Computed values

1. WV₃C₄ in Amm2: DFT (PBEsol) (remark: without LO-TO splitting) highest zone-center phonon frequency 710 cm-1
2. Ga₃P₂As in I4̄m2, biaxial ε∥ = -2%, (001) plane: GFN1-xTB (tight binding) (remark: without LO-TO splitting) highest zone-center phonon frequency 339 cm-1
3. Ca10CuAg in I4/mmm, +1.2% biaxial strain in the (110) plane: HISS volume 38.8 Å³/atom
4. Mg₂Sn₄Se₅Te in P3m1: DFT-LDA volume 25.0 Å³/atom
5. Cu₇In in Fm3̄m: PET-MAD-S 1.6 (machine-learned potential) formation energy 0.05 eV/atom
6. B1 cadmium sulfide, +1% [110] uniaxial strain: QSGW calculated band gap 1.48 eV; vs measured: unstrained CdS (P63mc): band gap 2.58 eV (at 1.3 K)
7. BaSr3O4 in Cmmm: r2SCAN+rVV10 (remark: doubtful: it includes the strain energy of another functional's geometry) formation energy -3.00 eV/atom
8. Rb2TiCl4Br2 in I4/mmm, +2.4% biaxial strain in the (001) plane: PET-OMat-S+D3(BJ) (machine-learned potential) volume 29.4 Å³/atom
9. Ga₂Al₅As₇ in R3m: DFT (PBEsol) mean electron effective mass 0.08 m_e
10. Mg₂Rh in C2/c: HSE06 hybrid DFT density of states within about 0.2 eV of the Fermi level 0.346 states/eV per atom, shear modulus (Hill average) 27.66 GPa, Young's modulus (Hill average) 75.18 GPa, Poisson's ratio (Hill average) 0.359, longitudinal speed of sound in a polycrystal 4.947 km/s, transverse speed of sound in a polycrystal 2.321 km/s
11. ZnTe (zinc telluride) in P3m1: CHGNet 0.3.0+D3(BJ) (machine-learned potential) volume 28.3 Å³/atom; vs measured: ZnTe (F-43m): volume 28.22 Å³/atom (diffraction)
12. Tl₂SnSTe₂ in P3m1: DFT (PBEsol) volume 28.6 Å³/atom
13. HgZn3STe3 in P3m1, +0.8% biaxial strain in the (10-10) plane: r2SCAN meta-GGA lowest optical phonon at the zone centre (negative if imaginary) 22.60 cm⁻¹
14. HfZrSnS₆ in R3, P = 1 GPa: rVV10 (remark: without LO-TO splitting) highest zone-center phonon frequency 321 cm-1
15. rock-salt ZrC in Fm-3m, +1.5% biaxial strain in the (110) plane: MS-PBEl volume 13.4 Å³/atom; vs measured: unstrained ZrC (Fm-3m): volume 12.98 Å³/atom (298 K, diffraction)
16. LaPt₂CuSi₂ in P3̄m1: HSE06 hybrid DFT density of states within about 0.2 eV of the Fermi level 0.393 states/eV per atom
17. In2Ga2S3Se in R3m, +1% biaxial strain in the (0001) plane: HSE06+D3(BJ) (remark: without LO-TO splitting) highest zone-center phonon frequency 329 cm-1
18. Sr₂LaFe₃O₉ in P3̄m1: HSE06 hybrid DFT volume 11.5 Å³/atom
19. CaCd3Zn in I4mm: SevenNet-0 (machine-learned potential) (remark: without LO-TO splitting) highest zone-center phonon frequency 180 cm-1
20. TiZr5C3 in R3: r2SCAN meta-GGA resistivity from phonons at 300 K (in the basal plane) 33.15 μΩ cm, resistivity from phonons at 300 K (along c) 58.60 μΩ cm, electron-phonon coupling constant λ 0.219, electrons' mean free path at 300 K 6.814 nm
21. SrCdCu₄O₆ in Pmm2, biaxial ε∥ = +1.2%, (001) plane: HSE06 hybrid DFT calculated band gap 0.00 eV
22. ZnScS₂ in R3̄m: BEEF-vdW volume 18.7 Å³/atom
23. vacancy-ordered double perovskite Cs2ZrBr6 in Fm-3m: DFT (PBEsol) shear modulus (Hill average) 6.14 GPa, Young's modulus (Hill average) 15.59 GPa, elastic constant C11 17.22 GPa, elastic constant C12 8.26 GPa, elastic constant C44 7.59 GPa
24. W₃Ti in Pmm2: GAM calculated band gap 0.00 eV
25. LaAuGa₆ in P4/mmm: PET-OMat-S (machine-learned potential) bulk modulus 69 GPa
26. TiAlO₃ in R3̄, biaxial ε∥ = +1%, (0001) plane: MACE-MPA-0 (machine-learned potential) (remark: without LO-TO splitting) highest zone-center phonon frequency 678 cm-1
27. Bi₂O₂Se (bismuth oxyselenide) in I4/mmm: r2SCAN meta-GGA calculated band gap 0.82 eV
28. CuSeO₃ (copper selenite) in P1̄, P = 2 GPa: r2SCAN+D3(BJ) (remark: not the ground state) lowest optical phonon at the zone centre (negative if imaginary) 97.56 cm⁻¹
29. Pd5Pt3Si4 in I-42m: DFT (PBEsol) bulk modulus 199 GPa
30. half-Heusler HfIrBi in F-43m: HLE16 calculated band gap 0.00 eV
31. hexagonal MnCoGe in P63/mmc: DFT (PBEsol) net magnetic moment 0.93 μB/atom; vs measured: saturation moment per atom 0.92 μB (Ni2In type)
32. Pt₄Cu₃ in R3: vdW-DF-cx calculated band gap 0.00 eV